Simulation summary

1. MgZn3S2Te2 in Amm2, No. 38: HISS calculated bandgap energy 2.31 eV
2. 2H delafossite AgAlO2: WC calculated bandgap energy 1.53 eV; vs expt.: AgAlO2 (Pna21): band gap = 2.95 eV (powder)